Calculations on β-Ni4Mo (+3% biaxial strain in the (001) plane, other dimensions held) with HSE06 yield a lowest Γ-point phonon frequency excluding acoustic modes (imaginary reported as negative) of 157.5 cm^-1. Calculations on CaO [P63mc] with HSE06+BSE yield a RI at 589 nm (incl. excitons) of 1.945. Experimentally, CaO (phase not stated) has a refractive index of 1.837 (at 589 nm, made by fusion). With r²SCAN, we obtain for CoPt2Ni [C2/m] a length of lattice vector a of 4.664 Å, a cell length b of 2.692 Å, a c lattice constant of 8.678 Å, a volumetric mass density of 15.73 g/cm³, a mean nearest-neighbor separation of 2.640 Å and a Ni–neighbour distance averaged over the 12 closest atoms of 2.667 Å. With PBEsol0, we obtain for Ca4Si2Se7S [Pm] (+0.8% biaxial strain in the (100) plane) a calculated lowest direct band-gap energy E_dir of 4.005 eV. With optB88-vdW, we obtain for cubic GaCu2Zr [Fm-3m] (-2.25% uniaxial strain along [111]) a V/N of 15 A^3/atom. With r²SCAN, we obtain for A15 Mo3Pt [Pm-3n] a Poisson's ratio νH in the Hill approximation of 0.359, a longitudinal sound speed in the polycrystalline material of 5.585 km/s, a speed of sound (shear waves, polycrystal) of 2.618 km/s and an elastic Debye temperature θD of 351.7 K. Calculations on orthorhombic NiFrH [Cmcm] (on the lattice of FrPdH) with BEEF-vdW yield a lowest Γ-point phonon frequency excluding acoustic modes (imaginary reported as negative) of 19.92 cm^-1. With Hartree-Fock, we obtain for monoclinic CdAg2GeSeTe3 [Cm] (-1% uniaxial strain along [100]) a V/N of 35 A^3/atom. With SevenNet-0 (machine-learned potential), we obtain for Ca2Rh3Cu2B4 [Fmmm] a V/N of 14 A^3/atom. With PET-MAD-S 1.6 (machine-learned potential), we obtain for TiZr2Si2 [P4/mbm] a V/N of 18 A^3/atom. Calculations on rhombohedral MoGeO2 [R-3m] (-1% uniaxial strain along [11-20]) with PBEsol+DMFT yield a largest long-lived d-shell local moment in the paramagnetic state of 0.112 μB, a maximum short-time (τ = 0) d-shell moment of 1.632 μB and a quasiparticle mass renormalisation of 1.124. Calculations on cubic CuNi [Pm-3m] with HISS yield a mean density of states in a window of roughly ±0.2 eV centred on EF of 0.536 states/eV per atom, a near-EF spin polarization of -60.05 % and a largest on-site spin moment of 0.869 μB. Calculations on tetragonal LaCa2Ba [P4/mmm] with r²SCAN yield an elastic stiffness c13 of 13.51 GPa, an elastic stiffness c33 of 20.57 GPa, an elastic stiffness c44 of 15.90 GPa, a Poisson's ratio νH in the Hill approximation of 0.248, a longitudinal sound speed in the polycrystalline material of 3.041 km/s and a speed of sound (shear waves, polycrystal) of 1.760 km/s. Calculations on tetragonal lead dioxide (PbO2) [I4_1/amd] with LDA yield a lowest Γ-point phonon frequency excluding acoustic modes (imaginary reported as negative) of 58.14 cm^-1. With PBEsol, we obtain for Li4ZnCuAl2 [Cmmm] a lowest Γ-point phonon frequency excluding acoustic modes (imaginary reported as negative) of 44.32 cm^-1. With r²SCAN+D3(BJ), we obtain for t-selenium a V/N of 27 A^3/atom. Experiment gives Se (P3121) a volume of 27.10 Å³/atom (diffraction). Calculations on GaAlNAs [Cc] with evGW0@r²SCAN yield a calculated energy band gap of 2.2 eV. With LDA, we obtain for 1T-platinum disulfide (at 3 GPa) a V/N of 16 A^3/atom. Measurements on PtS2 (P-3m1) at ambient pressure find a volume of 18.26 Å³/atom (diffraction). With r²SCAN+SOC, we obtain for tetragonal MoWLu2 [P4mm] a V/N of 21 A^3/atom. Calculations on VSe2 [P42/mnm] with r²SCAN (remark: doubtful: it relaxed to a cell whose proportions differ from the given one's by over 8%) yield a V/N of 22 A^3/atom. With OFR2, we obtain for Ta3Mo2 [R-3m] a mean density of states in a window of roughly ±0.2 eV centred on EF of 0.737 states/eV per atom. With PET-OMAD-S (machine-learned potential), we obtain for Mo4Ru3Al [P4/mmm] a V/N of 14 A^3/atom. Calculations on Ca3PF3 [P21/m] with r²SCAN+D3(BJ)-ATM (remark: without LO-TO splitting) yield a top zone-centre optical mode of 494 cm^-1. Calculations on tetragonal Ga3Co2Mn [P4/mmm] (-3.6% biaxial strain in the (110) plane, other dimensions held) with r²SCAN+rVV10 yield a mean density of states in a window of roughly ±0.2 eV centred on EF of 0.349 states/eV per atom, a near-EF spin polarization of -9.93 %, a largest on-site spin moment of 2.841 μB, a strain energy of 37.26 meV per atom and a mean in-plane normal stress in the tension-positive convention of -15.07 GPa. Calculations on orthorhombic Ru7Nb [Fmm2] with PBEsol yield a V/N of 14 A^3/atom. Calculations on cubic Hf4GeSn3 [P-43m] (on the lattice of Pb4GeSn3) with PBEsol (remark: doubtful: the gap is so narrow that the bands may be crossed or inverted) yield a calculated lowest direct band-gap energy E_dir of 0.056 eV. Calculations on orthorhombic FeLiBr4 [Cmmm] with HSE06 yield a frequency of the highest optical mode at Γ in the computed cell of 346.5 cm^-1. With PET-OMat-S (machine-learned potential), we obtain for rhombohedral LiNiBa2 [R3m] an E_f of 0.0 eV/atom. Calculations on tetragonal Ag4NaCl5 [I4/mmm] (-0.75% uniaxial strain along [001]) with PBEsol yield a strain energy of 0.173 meV per atom and a tension-positive uniaxial stress of -0.363 GPa. Calculations on TiCuAl2 [P4/mmm] with r²SCAN yield a mean density of states in a window of roughly ±0.2 eV centred on EF of 0.436 states/eV per atom, an average electron speed at the Fermi level of 4.892 10⁵ m/s, an isotropic shear modulus μ (Hill approximation) of 83.43 GPa, an E_VRH of 205.2 GPa, an elastic stiffness c11 of 216.7 GPa and an elastic stiffness c12 of 78.71 GPa. With OFR2, we obtain for orthorhombic InB3PSb3 [Pmm2] a V/N of 20 A^3/atom. With PBEsol, we obtain for Co2PdSn4 [R-3m] (+1.5% biaxial strain in the (0001) plane) a mean density of states in a window of roughly ±0.2 eV centred on EF of 0.641 states/eV per atom, a strain energy of 4.776 meV per atom and a mean in-plane normal stress in the tension-positive convention of 2.658 GPa.